Computed values

Crystal & Symmetry & experiment & Method & Result \\
\hline
Ba3 S7 Th1 & Imm2, No. 44 & - & r2SCAN+rVV10 & principal EFG component V$_{zz}$ at the Th site -13.2 ×10²¹ V/m²; quadrupole asymmetry parameter for thorium 0.79; absolute value of eQV_zz/h at the thorium nucleus 994 MHz; highest NQR transition frequency for Th 272 MHz \\
Sn$_2$PbPo$_3$ & #71 & - & r2SCAN+rVV10 & minimum tin–polonium bond distance d$_{min}$ 3.23 angstrom; minimum lead–polonium bond distance d$_{min}$ 3.26 angstrom \\
PtRhSrGe$_2$ & #119 & - & r2SCAN & N(E$_F$) 0.69 per eV per atom \\
Zn$_{11}$CrZr & #12 & - & r2SCAN & average volume per atom 15 Å3/atom \\
Ir$_2$ScSi$_2$ & #139 & - & r2SCAN & 450 nm reflectance 45 %; 550 nm reflectance 46 %; 633 nm reflectance 51 %; 650 nm reflectance 51 % \\
Sn$_3$Ti$_{10}$Sb$_3$ & #189 & - & r2SCAN & resistivity–mean free path product along the worst axis 58.2 ×10⁻¹⁶ Ω m²; current spin polarization -11 % \\
Cr$_2$MnAg$_3$Se$_6$ & #12 & - & r2SCAN & ΔH$_f$ -0.5 eV/atom \\
Cu$_3$Rh$_2$Ba & #63 & - & r2SCAN & average volume per atom 18 Å3/atom \\
TaRb$_2$Te$_3$ & #2 & - & r2SCAN+rVV10 & stiffness matrix element C$_{44}$ 9.9 GPa; stiffness matrix element C$_{55}$ 5.5 GPa; stiffness matrix element C$_{66}$ 3.3 GPa; stiffness matrix element C$_{14}$ 2.9 GPa; stiffness matrix element C$_{15}$ -1.5 GPa; stiffness matrix element C$_{16}$ -2.9 GPa \\
Th2OsSi3 & Fmmm & - & r2SCAN & per-atom electron population of the occupied Th(6d) states 2.8; mean energy of the filled thorium 6d states measured from the Fermi level -2.71 eV; per-atom electron population of the occupied Th(5f) states 0.5; mean energy of the filled thorium 5f states measured from the Fermi level -1.76 eV; per-atom electron population of the occupied Os(5d) states 7.2; mean energy of the filled osmium 5d states measured from the Fermi level -2.43 eV \\
Pr$_3$Rb$_3$P$_4$S$_{16}$ & #2 & - & r2SCAN+rVV10 & average Bader volume of Rb 29.1 Å³; average Bader volume of Pr 19.5 Å³; average Bader volume of P 10.0 Å³; average Bader volume of S 30.9 Å³ \\
Ca (calcium) & #194 & Ca (Fm-3m): volume = 43.93 Å³/atom (298 K, diffraction) & r2SCAN & average volume per atom 43 Å3/atom \\
Ta3Ru & Pm-3n & - & r2SCAN & Ta 5d PDOS at E$_F$ (states/eV/Ta atom) 0.59; Ru 4d PDOS at E$_F$ (states/eV/Ru atom) 0.45 \\
RbGeI$_3$ (rubidium germanium iodide) & #62 & - & r2SCAN+rVV10 & energy separation between the two highest valence bands 0.00 eV \\
Cu$_2$Pt$_3$Pd$_2$ & #12 & - & r2SCAN & unscreened Drude ħω_p 4.59 eV; lowest unscreened intraband plasma energy over electric-field directions 3.41 eV; first (lowest) plasmon energy 23.70 eV; −ε′/ε″ (633 nm) 0.66; total solar absorptance of an opaque surface 28 %; visible light transmittance of a 10 nm film 21 % \\
Sc4Pt7Si2 & Pbam & - & r2SCAN & resistivity–mean free path product along the worst axis 89.9 ×10⁻¹⁶ Ω m² \\